Crystal, Space group, Case, Theory, Remark, Result, expt.
Fe7PdSe16, R-3, (21-31) surface, DFT-r2SCAN, -, E_surf 0.61 J m-2, -
ordered PbSe0.5S0.5, R-3m, -, r2SCAN+rVV10, -, ΔH_f -0.67 eV atom⁻¹, -
Ba2Cu2O3, C2/m, -, DFT-r2SCAN, -, bulk modulus B 52 GPa, -
NiPd2Te2(010) surface, Ibam, -, DFT-r2SCAN, -, E_ads(H) from r2SCAN 0.43 eV; E_ads of OOH (r2SCAN) 4.557 eV; r2SCAN adsorption energy of H relative to that of OOH -4.13 eV, -
KUVO6, P21/c, -, DFT-r2SCAN, -, shear modulus G 19 GPa; Young's modulus of elasticity 49 GPa, -
YSnGe, Cmcm, (010) surface, DFT-r2SCAN, -, E_surf 0.99 J m-2, -
Er3Rh3Ga8, Immm, -, DFT-r2SCAN, -, shear modulus G 54 GPa; Young's modulus of elasticity 139 GPa, -
Ni8Si, I4/mmm, -, DFT-PBEsol, -, total magnetic moment per atom 0.27 μB/atom, -
Ruddlesden-Popper Ca3Ti2O7, -, -, DD-r2SCANH, -, calculated energy gap 4.71 eV, "band gap 3.94 eV (single crystal, 300 K, optical absorption)"
Ti5VC4, C2/m, interstitial S, DFT-r2SCAN, -, S binding energy (one added atom) 2.44 eV; V(host + one S atom) − V(host) 14.3 Å^3; change in total magnetic moment of the cell on adding one S atom 0.00 μ_B, -
ZrSnO4, P2/c, -, DFT-r2SCAN, -, ΔH_f -2.77 eV atom⁻¹, -
Li2Ga2GeS6, Fdd2, -, DFT-r2SCAN, -, calculated energy gap 3.01 eV, band gap 3.65 eV
ScZr6N8, Fm-3m, -, DFT-r2SCAN, -, ρ 6.25 g/cm^3; ΔE vs. competing phases 28 meV atom⁻¹; atomisation energy per atom 6.99 eV atom⁻¹; electronic density of states at the Fermi level N(E_F) 0.16 per eV per atom, -
KLaP2S6, P21/c, -, r2SCAN+rVV10, -, shear modulus G 14 GPa; Young's modulus of elasticity 37 GPa, -
ordered Mg0.2Zn0.8Te, P3m1, -, DFT-r2SCAN, -, mean atomic volume 29.6 A^3/atom, -
CaWO4, I41/a, (001) surface, DFT-r2SCAN, "on (001), next to Ca, O and W", "dissociation barrier of adsorbed H2 (r2SCAN) 1.55 eV; kinetic barrier to dissociative adsorption of H2 gas with the r2SCAN meta-GGA 1.443 eV; E_TS(H2 dissociation, r²SCAN) 1.44 eV", -
ordered Sr0.125Ca0.875Sc2Se4, C2/m, -, HSEsol, -, mean atomic volume 24.9 A^3/atom, -
Hf5N4, R-3m, (10-14) surface, DFT-r2SCAN, -, E_surf 2.10 J m-2, -
InSn2I5, I4/mcm, neutral In vacancy, DFT-r2SCAN, -, vacancy-induced Δμ_tot 0.00 μ_B, -
CuMg2GaS4, I-42m, -, DFT-HSE06, -, calculated energy gap 3.00 eV, -
ScTaC, P-3m1, -, r2SCAN+rVV10, -, largest local moment 0.09 μ_B; magnetization 0.00 T; abs((N_↑ − N_↓)/(N_↑ + N_↓)) at E_F 0.00 %; energy of the lowest non-ferromagnetic order relative to the ferromagnetic state -24 meV per magnetic atom, -
Y12Bi3VO28, C2/m, spin-unpolarized, r2SCANh, -, mean atomic volume 13.4 A^3/atom, -
MgMo3S4, P-1, -, DFT-HSE06, -, calculated minimum direct band gap 2.00 eV; calculated band-gap energy (incl. SOC) 1.86 eV, -
Y16Co4Al48C, Imm2, spin-unpolarized, DFT-r2SCAN, -, ρ 3.90 g/cm^3; atomisation energy per atom 4.30 eV atom⁻¹; electronic density of states at the Fermi level N(E_F) 0.253 per eV per atom, -